According to HSE06@PBE, the Ag1 Lu1 Se2(001) surface (No. 19) (13.4 Å thick layer) has a computed minimum vertical band gap of 2.295 eV.
At the HSE06@PBE level, the Mg1 O2 Zn1(11$\bar{2}$0) surface (No. 156) (9.8 Å thick layer) shows a computed minimum vertical band gap of 3.871 eV. In experiments on Mg1 O2 Zn1 (alloy, P63mc), the band gap is 4.5 eV (film).
At the HSE level, the Ge1 Se1 Sn1 Te1(11$\bar{2}$0) surface (No. 160) (10.6 Å thick layer) shows a computed minimum vertical band gap of 1.043 eV.
At the r²SCAN+rVV10 level, a sheet of O1 Sn1 (No. 31) (3 layers thick) shows a computed minimum vertical band gap of 2.484 eV. Experimentally, bulk O1 Sn1 (P4/nmm) has a smallest direct gap of 2.27 eV.
At the RPBE level, the S1 Se1 Zn2(11$\bar{2}$0) surface (No. 160) (3.9 Å thick layer) shows a computed minimum vertical band gap of 3.017 eV.
At the r²SCAN level, the Ga1 In4 P5(11$\bar{2}$0) surface (No. 160) (6.1 Å thick layer) shows a computed minimum vertical band gap of 1.077 eV. Experimentally, bulk Ga0.2In0.8P (alloy, F-43m) has a band gap of 1.54 eV (single crystal, 300 K, direct, absorption).
At the GGA-PBE level, the K1 S2 Y1(11$\bar{2}$0) surface (No. 166) (10.1 Å thick layer) shows a computed minimum vertical band gap of 2.047 eV.
At the GGA-PBEsol level, the As4 Os1 Ru1(110) surface (No. 10) (5.3 Å thick layer) shows a computed minimum vertical band gap of 0.468 eV.
According to BLYP, Cd1 Cl4 Na2 (No. 55) has a computed minimum vertical band gap of 3.481 eV.
According to HSE, the As1 Ga1 In1 P1(11$\bar{2}$0) surface (No. 160) (4.1 Å thick layer) has a computed minimum vertical band gap of 2.583 eV.
According to LDA, a sheet of Ge2SeTe (P21/m) (1 layer) has a computed minimum vertical band gap of 0.513 eV.
At the LAK level, a sheet of AgNO2 (Imm2) (1 layer) shows a computed minimum vertical band gap of 2.239 eV.
At the r²SCAN level, a sheet of 2H-WSSe (2 layers thick) shows a computed minimum vertical band gap of 1.197 eV. Measurements on WSSe (alloy, P63/mmc) find an optical gap of 1.77 eV (1 layer, micro-photoluminescence peak).
At the HSE06@PBE level, the Lu1 Nb1 O4(110) surface (No. 141) (7.6 Å thick layer) shows a computed minimum vertical band gap of 5.623 eV.
According to LDA, the (001) facet of TiO$_{2}$(B) (No. 12) (12.7 Å thick layer) has a computed minimum vertical band gap of 2.649 eV. As measured, bulk TiO2 (anatase, I41/amd) has a smallest direct gap of 3.5 eV.
According to GLLB-SC, Mo2Te3S (Cm) has a computed minimum vertical band gap of 1.286 eV.